At the vdW-DF-cx level, Ti₂LiS₄ (space group P3m1) shows a volume of 17 Å³/atom.
At the r²SCAN level, interstitial H (Hᵢ) in hP16-WB₃ shows a binding energy of one added H atom of -1.26 eV, a volume that one added H atom takes up of 2.0 Å³ and a change of the cell's net moment with one H atom added of 0.00 μB.
At the r²SCAN level, Lu3Pt (space group Pnma) shows a density of 11.83 g/cm³, an energy above competing phases of 17 meV/atom, a cohesive energy of 5.44 eV/atom and a states at Fermi level of 0.95 per eV per atom.
At the GGA-PBE level, PdLi (space group P6̄m2) shows a density of 6.67 g/cm³, an energy above competing phases of -106 meV/atom, a cohesive energy of 3.10 eV/atom and a states at Fermi level of 0.31 per eV per atom.
According to DD-r2SCANH with spin-orbit coupling, HgF₂ (space group Fm3̄m) has an excess of the least direct gap over the band gap by DD-r2SCANH of 0.00 eV.
According to r²SCAN, NiCaGe (space group Pnma) has a density of 5.32 g/cm³, an energy above competing phases of 45 meV/atom, a cohesive energy of 4.08 eV/atom and a states at Fermi level of 0.66 per eV per atom.
At the r²SCAN level, the (110) surface of RaRh2 (space group P4332) shows a work function of 2.3 eV.
At the r2SCAN+rVV10 level, PdLi₂F₄ (space group P2₁/c) shows a volume of 11 Å³/atom.
At the DFT code (PBEsol) level, SiO2: α-quartz with 1 O and 3 H added, and 1 Si removed, structure 020fbe shows an energy from the start of -9.78 eV.
At the band alignment in G0W0 (on r2SCAN's bands) level, the (001) surface of Ca2(O2)Cl2 (space group C2/m) shows an ionisation energy by G0W0 of 9.36 eV and an electron affinity by G0W0 at the most stable face of 3.06 eV.
At the Quantum ESPRESSO (PBE, charged gate) level, CN|Ge1Si1Ge4|CN with 20×10¹² electrons per cm² shows a Stark shift of the gap of -142 meV.
At the Quantum ESPRESSO (PBE, charged gate) level, H|Ge3|H at +2.8% strain with 16×10¹² holes per cm² shows a Stark shift of the gap of -15 meV and a gate voltage of -1.30 V.
According to GGA-PBE, a (0001)-oriented surface of Pa₃O₄N₂Br (space group R3̄m) (alternate slab termination) (remark: may be polar) has a surface energy of 0.7 J/m2.
According to vdW-DF3-opt2, BiICl2 (space group P-1) has a net magnetic moment of 0.0 μB/atom.
At the r²SCAN level, a (101̄2)-oriented surface of CuBaSi (space group P6₃/mmc) shows a work function of 2.9 eV.
According to GGA-PBE, Hg₂Pt (space group P4/mmm) has a net magnetic moment of 0.0 μB/atom.
According to r²SCAN, Al₆Th₃H (space group P3m1) has a formation energy of -0.5 eV/atom.
According to r²SCAN, CuMg₂ (space group Fddd) has a formation energy of -0.1 eV/atom. Measurements on CuMg2 (Fddd) find a formation enthalpy of -28.8 kJ/mol (298 K).
According to our DFT code (PBEsol), HfO2: monoclinic HfO2 with 2 N and 1 Si added, and 1 Hf and 1 O removed, structure 4d3100 has an energy from the start of -1.21 eV.
According to r2SCAN+U, scaled to measurement, α-CdSO₄ (ion: Mn2+) has an energy of Mn²⁺'s emission from r2SCAN+U of 2.24 eV.
According to our DFT code (PBEsol), Si: silicon with 3 C and 2 N added, structure 07778b has an energy from the start of -2.20 eV.
According to our DFT code (PBE, 216 sites), the negatively charged NV center with three back tin atoms in cubic SiC strained by (+0.1%, +0.1%, −1%) has a zero-field splitting D of 1022 MHz, a contact coupling a of ¹³C at C1 of 76.5 MHz and a dipolar coupling b of ¹³C at C1 of 20.6 MHz.
According to r2SCAN+rVV10, Pb₄Hf₉C₆ (space group P3̄m1) has a formation energy of -0.8 eV/atom.
At the r²SCAN level, NiCuAl2 (space group P-3m1) shows a formation energy of -0.4 eV/atom.
According to r2SCAN+D4, CdBr₂ (space group R3̄m) has a net magnetic moment of 0.0 μB/atom.
At the an estimate of Eu²⁺'s light (r2SCAN+U ΔSCF and a learned potential's force constants) level, LiKSi₂O₅ (space group P2₁) shows an estimated Stokes shift of Eu²⁺ of 0.38 eV and an estimated width of Eu²⁺'s emission band at 300 K of 244 meV.
At the DFT code (r2SCAN) level, 10^17 cm⁻³ Be-doped GaP from growth at 900 °C and anion share 0.5 shows a log10 of the holes per cm³ of 16.98, an acceptor level of 0.0392 eV and a supersaturation of -1.34 eV.
According to r²SCAN, In₂HgS₄ (space group Pmm2) has a formation energy of -0.6 eV/atom.
At the the study of a defect (r2SCAN+rVV10, against HSE06's band edges, with one trapped carrier's self-interaction removed) level, Tl on Pb's site in PbThI6 (space group P-31c) shows a defect's formation energy in mid-gap, under the growth that favours it of 0.74 eV, a peak energy of the emission of 2.15 eV and a defect's classical barrier to capture of 2.48 eV.
According to r²SCAN, CaPdH2 (space group P4/mmm) has a net magnetic moment of 0.0 μB/atom.
At the HSE level, ordered Cs₀.₅Li₀.₅H (space group Fd3̄m) shows a calculated band gap of 4.6 eV.
According to r²SCAN, GaPd (space group Pnma) has a formation energy of -0.6 eV/atom. Experimentally, GaPd (P213) has a formation enthalpy of -0.742 eV per atom (give or take 0.024, by high-temperature direct synthesis calorimetry).